Computed values

Crystal	Symmetry	System	Method	Remark	Result	observed
intermetallic ZrInSn	Cmcm	-	HSE12s	doubtful: the k-mesh, or the interpolation on it, may be too coarse	D(E) averaged from about 0.2 eV below to about 0.2 eV above E$_F$ 0.402 states/eV per atom	-
palladium silicide Pd$_3$Si$_2$	R-3m	-2.4% biaxial strain in the (0001) plane	r2SCAN meta-GGA	-	D(E) averaged from about 0.2 eV below to about 0.2 eV above E$_F$ 0.424 states/eV per atom; average of the two in-plane principal stresses (tension taken as positive) -6.604 GPa	-
intermetallic ZrNi$_5$	Cmmm	-	HSE06 hybrid DFT	-	lowest optical phonon frequency at Γ (imaginary shown as negative) 133.9 cm^-1	-
GaAl2BAs4	P3m1	-	r2SCAN meta-GGA	-	mass density 4.374 g cm⁻³; average nearest-neighbor distance 2.313 angstrom; unit-cell edge length a 3.852 angstrom; cell parameter along the c axis 12.83 angstrom; d$_{avg}$ (As site to first-shell neighbours) 2.370 angstrom	-
beta-silicon nitride	P6$_3$/m	+0.5% biaxial strain in the (0001) plane	GFN1-xTB (tight binding)	-	computed minimum vertical band gap 5.085 eV	unstrained Si3N4 (Fd-3m): band gap = 4.85 eV (powder, soft X-ray emission and absorption)
Mg$_4$STe$_3$	Amm2	-	GGA-PBEsol	-	electron effective mass m* 0.23 mₑ	-
NaAlGeO$_4$	I-4	-	r2SCAN meta-GGA	-	computed minimum vertical band gap 4.996 eV	-
Sn$_4$PbSeTe$_4$	R3m	-	r2SCAN+rVV10	-	average volume per atom 31.3 A^3/atom	-
intermetallic MnNi$_2$Pt$_9$	P-3m1	-	MACE-MPA-0 (machine-learned potential)	-	average volume per atom 14.8 A^3/atom	-
InAlAsSb	R3m	-	PET-OMat-S (machine-learned potential)	-	lowest optical phonon frequency at Γ (imaginary shown as negative) 31.42 cm^-1	-
potassium titanium tungsten nitride K$_2$TiWN$_4$	I-4	-	DFT-LDA	-	computed band gap E$_g$ 1.90 eV	-
Ga$_4$Al$_3$P$_3$Sb$_4$	R3m	+6.75% shear strain between [0001] and [1-100]	r2SCAN+D4	-	energy difference ΔE with respect to the unstrained lattice 12.87 meV per atom; shear stress 2.501 GPa	-